Simulation summary

tetragonal GeN$_{8}$Si$_{4}$Zr [I-4, No. 82], +0.8% biaxial strain in the (001) plane by DFT-r2SCAN → electron effective mass m* 0.49 m0
hexagonal Co$_{2}$In [P6$_{3}$/mmc, No. 194], at 16 GPa by DFT-PBEsol → DOS within ~0.2 eV of E$_{F}$ 1.655 states/eV per atom, DOS spin polarization near E$_{F}$ -67.96 %, maximum site-projected spin moment 1.381 μ_B
α-MnTe, spins alternating (0001) planes by DFT-PBEsol → DOS within ~0.4 eV of E$_{F}$ 0.305 states/eV per atom, maximum site-projected spin moment 4.220 μ_B, total energy relative to the ferromagnetically initialized calculation -149.5 meV per Mn atom; vs expt.: MnTe (NiAs type, P63/mmc): ordered moment 5 μB (for Mn)
rhombohedral Ag$_{2}$Co$_{3}$ [R-3m, No. 166] by DFT-r2SCAN → magnetic moment 1.09 μB/atom
tetragonal ordered Ge$_{0.25}$Si$_{0.75}$O$_{2}$ [P-4, No. 81], +1.6% biaxial strain in the (001) plane by rigid-ion Morse (force field) (remark: doubtful) → E$_{strained}$ − E$_{unstrained}$ 3.417 meV per atom, average in-plane stress (tensile positive) 1.862 GPa
orthorhombic Au$_{2}$N$_{3}$PRb$_{2}$Zr$_{2}$ [Fmm2, No. 42] by PET-OMAD-S (machine-learned potential) (remark: without LO-TO splitting) → top zone-centre optical mode 749 cm-1
hexagonal PdRuSi [P-62m, No. 189], +2% biaxial strain in the (0001) plane by MACE-MPA-0 (machine-learned potential) → volume per atom 14.0 Å³ per atom
hcp Cd, +2% biaxial strain in the (0001) plane by DFT-PBE → volume per atom 23.1 Å³ per atom; vs expt.: unstrained Cd (P63/mmc): volume 21.59 Å³/atom (diffraction)